Simulation summary

Within revTPSS, trippkeite copper(II) metaarsenite is found to have a net magnetic moment of 0.14 μB per atom. Measurements on it find a saturation moment per atom of 0.15 μB (tetragonal trippkeite (schafarzikite type), 1.85 K, SQUID magnetization).